When the (10-10) surface of Re2N in P63/mmc (9.9 Å film) is calculated with revPBE (remark: doubtful: it includes the strain energy of another functional's geometry), the E_surf is 2.8 J/m^2.
We ran HSE06@PBE on the (100) surface of GeSiO4 in Cmmm (15.2 Å film) and found that its computed bandgap energy is 4.8 eV.
We ran GGA-PBEsol on a (11-20)-cut slab of ZrWC2 (~9 Å thick, indexed on the ordered crystal's axes, outermost W replaced by Ti) and found that its net magnetization is 0.0 μ_B/atom.
We ran r2SCAN meta-GGA on Na4SeS in P4/mmm (remark: doubtful: it includes the strain energy of another functional's geometry) and found that its energy of mixing ΔE_mix (reference states: Na2S and Na2Se, both in space group Fm-3m) is 4.144 meV/atom.
We ran PBE+D3 on a neutral Sr-on-Ba antisite in BaSrF4 in R-3m (24-atom supercell, elemental reference states) (remark: doubtful: it includes the strain energy of another functional's geometry) and found that its formation energy E_f is -0.1 eV.
We ran rSCAN on rocksalt CdO(1 1 0) (film 20.3 angstroms in thickness) and found that its electron work function is 5.1 eV.
When corundum-type Rh2O3(0001) (film 7.0 angstroms in thickness) is calculated with revPBE (remark: doubtful: it includes the strain energy of another functional's geometry), the E_surf is 1.0 J/m^2.
We ran GGA-PBE on a neutral C vacancy defect (site 1 of 2) in Hf6ZrTiC2N6 in Pm (32-atom host supercell) and found that its near-Fermi-level density of states (DOS, window half-width ≈ 0.4 eV) is 0.332 states/eV per atom.
We ran HSE06@PBE on CaCl2(1 1 1) in Fm-3m (film 15.3 angstroms in thickness) and found that its conduction band minimum below the vacuum level is 1.8 eV.
When NaCl-type ScS(0 0 1) (film 12.9 angstroms in thickness) is calculated with GGA-PBEsol, the computed bandgap energy is 0.0 eV. As measured, bulk ScS (Fm-3m) has a band gap of 0 eV (metallic, no gap).
When Ni3Al4 in C2/m is calculated with EAM (force field), the average volume per atom is 14 Å³/atom.
When CoFe in P21/m is calculated with PET-OMat-S (machine-learned potential), the average volume per atom is 11 Å³/atom. As measured, CoFe (Pm-3m) has a volume of 11.66 Å³/atom (diffraction).
We ran MACE-MPA-0 (machine-learned potential) on Na6BiSbO8 in P2 and found that its bulk modulus B is 61 GPa.
When Pd5GaAs in P4/mmm is calculated with GGA-PBEsol, the lattice parameter along the a axis is 3.932 Å and the lattice parameter c is 6.839 Å. In the lab, it shows a = 3.949, c = 6.876 Å (tetragonal).
When Bi replacing Se in ZrSnS2Se2 in P2/m (sublattice concentration 1/8) is calculated with DFT-LDA (remark: doubtful: it includes the strain energy of another functional's geometry), the substitution energy is 1.1 eV.
When Se replacing As (site 8 of 8) in Sc3B5As8 in Pm (sublattice concentration 1/16) is calculated with r2SCAN meta-GGA (remark: doubtful: it includes the strain energy of another functional's geometry), the substitution energy is -0.7 eV.
We ran GGA-PBE on the (001) surface of CsI in Fm-3m (7.6 Å film) and found that its conduction band minimum below the vacuum level is 1.5 eV. Measurements on CsI (Pm-3m) find an electron affinity of 0.1 eV.
We ran GGA-PBEsol on Co2GeSi(0 0 1) in P21 (film 9.1 angstroms in thickness) and found that its electron work function is 4.4 eV.
We ran PBE+D3(BJ) on an isolated sheet of HfSn3Se8 in P2/m (2 monolayers) and found that its cleaving energy is 0.4 J/m^2.
When zincblende ZnSe(1 1 0) in F-43m (film 6.1 angstroms in thickness) is calculated with GGA-PBE, the E_vac − E_VBM is 5.7 eV. Experimentally, the (110) surface of ZnSe (F-43m) has an ionisation energy of 6.82 eV ((110) face, photothreshold).
When an isolated sheet of Sb6SSe2Te6 in Cm (2 monolayers) is calculated with PBE+D3(BJ) (remark: doubtful), the E_vac − E_VBM is 4.4 eV.
We ran r2SCAN meta-GGA on In3Al3SbP2As3(10-10) in P31m (film 18.6 angstroms in thickness) and found that its computed bandgap energy is 1.4 eV.
We ran GGA-PBEsol on TiVO4(0 1 0) in Pc (film 13.7 angstroms in thickness) and found that its electron work function is 5.5 eV.
We ran MACE-MPA-0 (machine-learned potential) on I replacing S (next to 3 Mo) in W3MoS2Se6 in P3m1 (sublattice concentration 1/6) (remark: doubtful: it includes the strain energy of another functional's geometry) and found that its substitution energy is 1.3 eV.